Computed values

crystal; space group; case; method; remark; result; expt.
monoclinic Hf4Al2SiGe3; No. 8; -; r2SCAN+SOC; -; average volume per atom 17.4 Å3/atom; -
KNaS2O5; P21/m; -; r2SCAN; doubtful: the cell and its end members may not have kept one structure; mixing enthalpy with respect to P21/m K2S2O5 and P21/m Na2S2O5 27.82 meV per atom; -
hexagonal TaIrNi; No. 194; -; HSE06; -; lowest optical phonon frequency at Γ (imaginary shown as negative) 62.83 cm^-1; -
tetragonal BeAg2SiSe4; No. 82; -; r2SCAN; -; static dielectric constant 9.4; -
rhombohedral Ga4BAs5; No. 160; +1% [11-20] uniaxial strain; r2SCAN; -; "length of lattice vector c 47.80 Å; ρ_calc 5.235 g cm⁻³; mean NN distance 2.334 Å; minimum distance from Ga to its nearest neighbors 2.411 Å; distance from gallium to the furthest atom in its first coordination sphere 2.451 Å; mean strain normal to the load axis -0.220 %"; -
Pb2Sb2O7; C2/m; -; SOGGA; -; "VRH shear modulus G 10.30 GPa; E_Hill 29.67 GPa; Poisson's ratio (Hill) 0.441; longitudinal sound speed in the polycrystalline material 3.899 km s⁻¹; polycrystalline transverse sound velocity 1.272 km s⁻¹"; -
B11 TiAu; -; +2.4% [001] uniaxial strain; PET-OMat-S (machine-learned potential); -; average volume per atom 17.2 Å3/atom; unstrained TiAu (Pm-3m): volume 17.23 Å³/atom (diffraction)
tetragonal MgAg2SnS4; No. 111; (001) plane strained biaxially by -1%; PET-OMat-S (machine-learned potential); -; lowest optical phonon frequency at Γ (imaginary shown as negative) 27.72 cm^-1; -